Task: estimate the DFT-LDA result for trigonal Cd5HgSe6 (No. 164) (on the lattice of Cd5HgS6) (remark: doubtful).
Answer: average DOS within approximately ±0.4 eV of the Fermi level 0.226 states/eV per atom

Q: What does PBEsol+D3(BJ) give for hexagonal Ga2AlP3 (No. 186)?
A: The atomic volume is 20 Å³/atom.

Task: estimate the DFT (PBEsol) result for hexagonal InScO3 (No. 194) (on the lattice of InGaO3) (remark: without LO-TO splitting).
Answer: highest-frequency Γ mode without LO–TO splitting 738 cm⁻¹

Q: What does SevenNet-l3i5 (machine-learned potential) give for CoPt2Si6 (I4/mmm) (+4.5% shear strain between [100] and [001])?
A: The energy difference ΔE with respect to the unstrained lattice is 3.106 meV/atom and the shear stress is 1.499 GPa.

Q: What does r2SCAN+D3(BJ) give for monoclinic W2Mo2S3Te5 (No. 6)?
A: The minimum distance from W to its nearest neighbors is 2.390 Å and the longest W–neighbour distance in the first coordination sphere is 2.725 Å.

Task: estimate the DFT (PBE) result for NaCl-type BaSe.
Answer: atomic volume 37 Å³/atom
Measurements on it find a volume of 35.94 Å³/atom (diffraction).

Task: estimate the PET-MAD-S 1.6 (machine-learned potential) result for MgRh6P4 (P-6m2) (-1% biaxial strain in the (0001) plane).
Answer: energy difference ΔE with respect to the unstrained lattice 2.390 meV/atom and average in-plane stress (σxx + σyy)/2 (tensile > 0) -2.817 GPa

Task: estimate the DFT-LDA result for trigonal GeSi5C6 (No. 156).
Answer: atomic volume 10 Å³/atom

Task: estimate the PET-MAD-S 1.6 (machine-learned potential) result for hexagonal Pd2CuBi (No. 187).
Answer: formation energy 0.0 eV atom⁻¹

Task: estimate the GW (G₀W₀@PBE) result for rhombohedral BaTiO3 (-3% biaxial strain in the (0001) plane).
Answer: theoretical lowest direct band-gap energy E_dir 3.610 eV
Experimentally, unstrained BaTiO3 (tetragonal, P4mm) has a smallest direct gap of 3.13 eV (single crystal, 298 K, from k^2 extrapolation, optical absorption edge).

Task: estimate the PET-OMAD-S (machine-learned potential) result for Pb2MgSeTe2 (P3m1) (at 3 GPa).
Answer: modulus of rigidity (Hill average) 26.06 GPa, Young's modulus (Voigt–Reuss–Hill average) 68.14 GPa, second-order elastic constant C11 88.00 GPa, second-order elastic constant C12 35.36 GPa, second-order elastic constant C13 50.45 GPa and second-order elastic constant C33 83.72 GPa

Q: What does PW91 give for ZrN (P63/mmc) (remark: doubtful: it includes the strain energy of another functional's geometry)?
A: The formation energy is -1.8 eV atom⁻¹.
Experimentally, ZrN (Fm-3m) has a formation enthalpy of -87 kcal/mol, or -1.89 eV/atom (298 K).

Q: What does DFT (PBEsol) give for trigonal Ba2CoCuO6 (No. 164) (remark: doubtful)?
A: The max. atomic spin moment ms is 0.000 μ_B.

Q: What does HSE06@PBE give for BaMg2P2 (P-3m1)?
A: The theoretical bandgap energy is 1.8 eV.

Q: What does WC give for hexagonal WC (No. 187)?
A: The average DOS within approximately ±0.2 eV of the Fermi level is 0.149 states/eV per atom.

Task: estimate the PET-OMat-S (machine-learned potential) result for trigonal NiZnSn2 (No. 164) (at 7.5 GPa).
Answer: wavenumber of the lowest-lying optical phonon at the Brillouin zone centre (negative if imaginary) 122.8 cm⁻¹

Q: What does PBE+D3(BJ) give for orthorhombic ordered Sb2S1.5Se1.5 (No. 26)?
A: The atomic volume is 25 Å³/atom.

Task: estimate the DFT-LDA result for trigonal ordered GaTe0.25Se0.75 (No. 156) (+2.25% shear strain between [1-100] and [0001]) (remark: doubtful: the gap is so narrow that the bands may be inverted).
Answer: electron effective mass 0.06 mₑ

Task: estimate the DFT (PBEsol) result for tetragonal GeCO4 (No. 125) (on the lattice of SnCO4).
Answer: theoretical bandgap energy 0.0 eV

Q: What does DFT (PBE) give for SiSn (Pmma) (remark: doubtful: the k-mesh, or the interpolation on it, may be too coarse)?
A: The average DOS within approximately ±0.2 eV of the Fermi level is 0.384 states/eV per atom and the mean Fermi speed is 10.11 10⁵ m/s.

Q: What does DFT (PBEsol) give for cubic LiLu4InS8 (No. 216)?
A: The ρ_calc is 5.545 g/cc, the average nearest-neighbor distance ⟨dNN⟩ is 2.512 Å, the lattice parameter a is 10.89 Å and the mean In-site bond distance (CN = 4) is 2.487 Å.

Task: estimate the DFT (PBE) result for rhombohedral BiRuFe2O6 (No. 146).
Answer: average DOS within approximately ±0.2 eV of the Fermi level 0.561 states/eV per atom, spin polarization near the Fermi level -87.33 % and max. atomic spin moment ms 3.635 μ_B

Q: What does DFT (PBE) give for orthorhombic VTa (No. 65)?
A: The ρ_calc is 11.98 g/cc, the average nearest-neighbor distance ⟨dNN⟩ is 2.703 Å, the lattice parameter a is 3.213 Å, the b-axis length is 4.602 Å, the lattice parameter c is 4.348 Å and the mean V-site bond distance (CN = 12) is 2.892 Å.

Q: What does PET-OMat-S (machine-learned potential) give for cubic Fe6AlBiN2 (No. 225)?
A: The wavenumber of the lowest-lying optical phonon at the Brillouin zone centre (negative if imaginary) is 64.27 cm⁻¹.

Q: What does DFT (PBEsol) give for trigonal Sc2CS (No. 156)?
A: The Hill-averaged Poisson ratio is 0.391, the longitudinal sound speed in the polycrystalline material is 6.186 km s⁻¹, the transverse sound velocity vt of the polycrystalline aggregate is 2.614 km s⁻¹ and the Debye temperature ΘD from the average sound velocity is 327.2 K.

Q: What does DFT-LDA give for MnBr2 (C2/m) (+1.6% biaxial strain in the (001) plane, other dimensions held)?
A: The max. atomic spin moment ms is 4.751 μ_B.
As measured, unstrained MnBr2 (CdI2 type, P-3m1) has an ordered moment of 5 μB (for Mn).

Q: What does B3LYP give for rhombohedral LaN3O6 (No. 160) (-3.6% biaxial strain in the (0001) plane)?
A: The theoretical bandgap energy is 4.5 eV.

Q: What does DFT (PBEsol) give for tetragonal FePtNi6 (No. 123)?
A: The formation energy is -0.1 eV atom⁻¹.

Task: estimate the DFT (PBE) result for orthorhombic CuGe2N3 (No. 36) (-0.8% biaxial strain in the (001) plane).
Answer: atomic volume 12 Å³/atom

Q: What does DFT (PBEsol) give for cubic SiPb (No. 221)?
A: The average DOS within approximately ±0.2 eV of the Fermi level is 0.589 states/eV per atom.

Q: What does r2SCAN meta-GGA give for tetragonal SiAl7 (No. 123)?
A: The formation energy is 0.1 eV atom⁻¹.

Task: estimate the DFT (PBEsol) result for InAl5Sb6 (P3m1).
Answer: atomic volume 30 Å³/atom